First-principles data

* Ag2CdSe3SiTe (Cm), P = 0.5 GPa: HSE calculated minimum direct band gap 1.290 eV
* IrNi4 (I4/mmm): TASK calculated VBM–CBM gap 0.00 eV
* C2Ge2Si3Sn (P-4m2): r²SCAN density of states N(E) averaged over approximately E_F ± 0.2 eV 0.161 states/eV per atom
* RuV10 (C2/m): r²SCAN bulk elastic modulus 210 GPa
* AlBNa2O4 (I-4): DD-r²SCANH calculated VBM–CBM gap 8.65 eV
* Ge2SeTe, nanosheet: GGA-PBEsol calculated minimum direct band gap 0.721 eV
* CrIr3La2P4 (P-4m2): GGA-PBEsol density of states N(E) averaged over approximately E_F ± 0.2 eV 0.385 states/eV per atom, spin polarization ratio near the Fermi energy 12.06 %, largest atomic spin magnetic moment 2.186 μB
* AgMgZr (P4/nmm): EAM (force field) (remark: doubtful: it relaxed to a cell whose proportions differ from the given one's by over 8%) single-crystal elastic constant C44 49.87 GPa, Poisson's ratio (Voigt–Reuss–Hill average) 0.376, v_L (polycrystal) 3.980 km/s, transverse acoustic velocity v_T in polycrystalline form 1.773 km/s, Debye temperature (elastic) 215.8 K
* GaIn3PdSr (Cm), -1.5% uniaxial strain parallel to [010]: PET-OMAD-S (machine-learned potential) E(ε) − E(0) 0.804 meV per atom, uniaxial stress σ (positive in tension) -0.766 GPa
* B2Nb3Sn2Ti (P3m1): PET-OMAD-S (machine-learned potential) frequency of the lowest Γ-point optical mode (negative values denote imaginary frequencies) 69.43 cm⁻¹
* AsIn (P6_3/mmc): MACE-MPA-0 (machine-learned potential) Voigt–Reuss–Hill shear modulus 16.45 GPa, polycrystalline Young's modulus (Hill) 45.12 GPa, single-crystal elastic constant C11 76.83 GPa, single-crystal elastic constant C12 52.45 GPa, single-crystal elastic constant C13 41.27 GPa, single-crystal elastic constant C33 101.9 GPa [observed: AsIn (F-43m): shear modulus 29.5 GPa (isotropic average of measured elastic constants), Young's modulus 76 GPa (polycrystal)]
* LiLuNiPb (F-43m), +0.5% biaxial strain in the (001) plane: GGA-PBEsol (remark: doubtful) electron effective mass 0.67 m₀
* CuPt8 (I4/mmm): EAM (force field) (remark: without LO-TO splitting) ω_max(Γ) 184 cm⁻¹
* Cu5NiRh2 (Pmmm): r²SCAN calculated density 9.997 g cm⁻³, mean nearest-neighbour distance 2.560 Å, lattice parameter a 2.577 Å, lattice parameter b 5.183 Å, unit-cell parameter c 7.240 Å, mean bond length between the Rh site and its 12 nearest neighbours 2.576 Å
* Ge2Lu2Zn (Immm): optPBE-vdW volume per atom 20.5 A^3/atom
* PSnTe3 (P2_1/m), in the unit cell of SnAsTe3: TPSS density of states N(E) averaged over approximately E_F ± 0.2 eV 0.442 states/eV per atom